Calculated properties

zinc-blende MgSe in F-43m, (001) in-plane biaxial strain of -1.5% by r²SCAN+D3(BJ) (remark: without LO-TO splitting) -> maximum zone-center phonon frequency (no LO-TO splitting) 288 1/cm
Hf3SnSe8 in P2 by r2SCAN -> average distance from the Se site to its 3 nearest neighbors 2.677 Å
IrZnCuGa in F-43m by r²SCAN+rVV10+SOC -> D(E) averaged from about 0.2 eV below to about 0.2 eV above EF 0.380 states/eV per atom, mean carrier speed at the Fermi energy 7.852 10⁵ m/s
KCd2InSe4 in I-42m, under biaxial strain of +3% in the (001) plane, other dimensions fixed by MACE-MPA-0 (machine-learned potential) (remark: without LO-TO splitting) -> maximum zone-center phonon frequency (no LO-TO splitting) 180 1/cm
SeF4 in P21, at 1 GPa by rVV10 (remark: without LO-TO splitting) -> maximum zone-center phonon frequency (no LO-TO splitting) 661 1/cm
Al2B4As5P in Cm by HSE06 -> computed band gap 0.70 eV
Ti4MoWC4 in Pm by r2SCAN -> D(E) averaged from about 0.4 eV below to about 0.4 eV above EF 0.328 states/eV per atom, highest Γ-point phonon frequency of the simulation cell 711.0 1/cm, mixing energy relative to Ti2WC2 and Ti2MoC2 in the R3m structure -0.743 meV atom⁻¹
Cu3Ti in Fm-3m by r2SCAN -> formation enthalpy -0.06 eV per atom
TiSe in P63/mmc, +1% strain along [0001], no Poisson relaxation by r2SCAN -> minimum optical phonon frequency ω_min at the Γ point (imaginary modes negative) 166.9 1/cm
cubic TiC by PBEsol -> D(E) averaged from about 0.2 eV below to about 0.2 eV above EF 0.149 states/eV per atom
TaMoCo6 in P4/mmm by vdW-DF3-opt2 -> D(E) averaged from about 0.2 eV below to about 0.2 eV above EF 0.922 states/eV per atom
LuTaP2 in P63/mmc by HISS -> volume per atom 17.8 Å³/atom
MnCd3O4 in Pmmm, on the lattice of MgCd3O4 by PBEsol+DMFT -> maximum PM-phase persistent d-shell moment 4.853 μ_B, largest unscreened (instantaneous) d-shell local moment 4.867 μ_B
Sc2PBi in P63/mmc, under biaxial strain of +1.5% in the (11-20) plane, other dimensions fixed by HSE06 -> computed band gap 0.00 eV
ZnPtO3 in R3c by TASK -> directional harmonic mean hole mass ⟨1/mh*⟩⁻¹ 1.911 m0
Ag2Si in R-3m, with the lattice vectors of Li2Si by r2SCAN -> D(E) averaged from about 0.2 eV below to about 0.2 eV above EF 0.218 states/eV per atom, polarization-averaged intraband plasma energy 5.782 eV, basal-plane Drude plasma energy ħω_p 6.432 eV, intraband plasma frequency ωp (E ∥ c) 4.188 eV, direction-averaged resistivity scaling figure of merit (ρ0λ) 14.87 10⁻¹⁶ Ω m², bulk resistivity × MFP, basal plane 12.00 10⁻¹⁶ Ω m²
4H-SnS2 by PBEsol on HSE06 bands with spin–orbit coupling -> electron mobility (directional average, 300 K) 90.40 cm² V⁻¹ s⁻¹, basal-plane electron mobility at 300 K 98.55 cm² V⁻¹ s⁻¹, c-axis electron mobility at 300 K 74.10 cm² V⁻¹ s⁻¹; vs experiment: SnS2 (P-3m1): electron mobility 50 cm²/(V s) (single crystal), electron mobility 46 cm²/(V s) (single crystal, 298 K, n-type, vapor transport, annealed 500 C in <1 atm sulfur), electron mobility 51.5 cm²/(V s) (295 K, Hall mobility, highest value in a review's table)
α-CO in P213, P = 0.5 GPa by vdW-DF3-opt2 (remark: without LO-TO splitting) -> maximum zone-center phonon frequency (no LO-TO splitting) 2117 1/cm; vs experiment: CO (P213) at ambient pressure: highest zone-centre phonon 2139 cm⁻¹ (Raman scattering)
RbBe2F5 in C2, +2.25% shear, axes [001] and [010] by HISS -> computed band gap 10.50 eV
InGa2Al2N5 in Imm2 by PBEsol -> formation enthalpy -0.79 eV per atom
Sn5S2Se3 in I4/mmm, on the lattice of Pb5S2Se3 by PBEsol (remark: without LO-TO splitting) -> maximum zone-center phonon frequency (no LO-TO splitting) 171 1/cm
La4N2Te3 in C2/c, with the lattice vectors of La4N2Se3 by N12-SX -> computed band gap 1.58 eV
VAu5 in P2/m, (001) in-plane biaxial strain of -0.75% by PBEsol -> D(E) averaged from about 0.4 eV below to about 0.4 eV above EF 0.692 states/eV per atom, highest Γ-point phonon frequency of the simulation cell 195.2 1/cm, highest spin magnetic moment among all atomic sites 2.334 μ_B, strain energy per atom 0.711 meV atom⁻¹, direction-averaged in-plane stress σip (positive for tension) -0.951 GPa
Cd2Hg2Se2STe in Pm by r²SCAN+D3(BJ) (remark: doubtful: it includes the strain energy of another functional's geometry) -> mixing energy relative to Cd2Hg2Se3Te and Cd2Hg2S3Te in the Pm structure 2.286 meV atom⁻¹